DFT results

LiSr2InB4O10 (P21/c) by r2SCANh => ΔEf -2.74 eV atom⁻¹
GeAs4O12 (Pbcn) by HSEsol => computed band-gap energy 4.57 eV
YMgGa (P6̄2m) by r2SCAN => V/N 22.5 Å^3/atom [experiment: volume = 22.47 Å³/atom (293 K, diffraction)]
Y3GaS6 (Cmc21), temperature: 300 by Boltzmann equation in the hybrid HSE06 => HSE06-BTE ⟨κl⟩ at room temperature 3.27 W/(m·K), lowest directional lattice thermal conductivity at room temperature from the Boltzmann transport equation with HSE06 2.50 W/(m·K), κL anisotropy (max/min) at room temperature from the HSE06 phonon BTE 1.54, HSE06 mean relative line width of the phonon modes at room temperature from the Peierls-Boltzmann equation 1.61 %, coherence (tunnelling) conductivity normalised to total κL at room temperature (HSE06 + BTE) 7.86 %
CdSiN₂ (Pna2₁) by r2SCAN => κph,a (300 K, r2SCAN BTE) 24.00 W/(m·K), lattice thermal conductivity along the b axis at room temperature (BTE, r2SCAN) 27.00 W/(m·K), c-axis lattice thermal conductivity at room temperature from the Boltzmann transport equation with r2SCAN 28.68 W/(m·K), Λ50 at room temperature (phonon BTE, r2SCAN) 423.2 nm, lattice contribution to the thermal conductivity at room temperature (directional average, single isotope per element, r2SCAN + BTE) 27.73 W/(m·K), Γ_4ph/Γ_total of heat-carrying phonons at room temperature (r2SCAN, BTE) 5.6 %
dirubidium peroxide (Rb₂O₂) (Immm) by full matrix elements in PBEsol, on HSE06's bands => electron mobility calculated with full electron–phonon matrix elements 19 cm²/(V s)
Ga₇BN₈ (Cm) by r2SCAN => max. principal κL (300 K, BTE, r2SCAN) 52.93 W/(m·K)
zinc-blende InP (F-43m) by HSE06, on the structure from r2SCANh => ε∞ (HSE06) 9.10 [experiment: electronic permittivity = 9.6 (cubic)]
TaTc (Pm3̄m), (100) facet by r2SCAN => surface formation energy 3.39 J/m2
Ti₂TaC (C2/m), (112̄) facet by r2SCAN => workfunction 4.15 eV
CaIn₂Bi (P4/nmm) by r2SCAN+rVV10 => ΔEf -0.41 eV atom⁻¹
YAgSi (P6̄2m) by r2SCAN => bulk modulus B 94 GPa
terbium orthoferrite (TbFeO₃) (R3̄) by r2SCAN+U => V/N 12.3 Å^3/atom [experiment: TbFeO3 (Pnma): volume = 11.39 Å³/atom (diffraction)]
Nd₃UO₆Cl₃ (P6₃/m) by BSE on r2SCAN => oxygen K-edge XANES linear dichroic signal 0.30 Mb, BSE core-exciton binding energy of the first O K-edge peak 0.8 eV
LuCu₄Al₈ (I4/mmm) by r2SCAN => bulk modulus B 116 GPa
In₂Te₂Se (Cc) by a calculation of effective masses (r2SCAN on HSE06's structure, without spin-orbit coupling) => energy separation between the CBM and the opposite-spin conduction band edge 0.00 eV, interband spacing to the next-higher band at the electron band edge 0.33 eV, smallest energy separation to the next band among states near the valence band maximum 0.00 eV, minimum eigenvalue of the hole effective-mass tensor 0.62 m0, hole effective mass in the heaviest direction 2.08 m0, abs(Ev↑ − Ev↓) 0.00 eV
Tm2Ru (I4/mcm), (310) surface by r2SCAN => workfunction 2.89 eV
Cr8O21 (P-1) by harmonic phonons (r2SCAN+U, with PBEsol+U's Born charges) => min ωph(q) over cell-doubling q (r2SCAN+U, < 0 if imaginary) -28 1/cm, r2SCAN+U wavenumber of the highest optical mode at Γ excluding the non-analytical term 1089 1/cm, r2SCAN+U most negative phonon frequency (0 if no imaginary modes) -28 1/cm, softest zone-centre optic mode frequency (r²SCAN+U, negative when imaginary) -26 1/cm, maximum phonon frequency ω_max calculated with r²SCAN+U 1093 1/cm
Ag2MgSiS4 (I-42m) by r2SCAN+rVV10 => total magnetic moment per atom 0.00 μ_B/atom
Ba₄GaSn₃ (Pmm2) by G₀W₀@r2SCAN => excited-electron lifetime at 2 eV from one-shot GW 4.3 fs, G0W0 electron inelastic mean free path at 2 eV 2.0 nm, G0W0 electron inelastic mean free path at 5 eV 0.7 nm, G0W0 hole lifetime at 2 eV 2.8 fs, inelastic mean free path (IMFP) of 2 eV holes from G₀W₀ 1.0 nm
Ca2AsI (R-3m) by r2SCAN => bulk modulus B 34 GPa
Hf₂TiO₆ (C2/c) by r2SCAN => volumetric mass density 8.50 g/cm³, signed distance to the hull of all other phases (positive above) 52 meV per atom, energy of cohesion 7.42 eV atom⁻¹
Y₆Pt₂C (P2₁/c), (103̄) facet by r2SCAN => workfunction 3.14 eV
SbAs₃Te₆ (P2₁/m) by r2SCAN+rVV10 => total magnetic moment per atom 0.00 μ_B/atom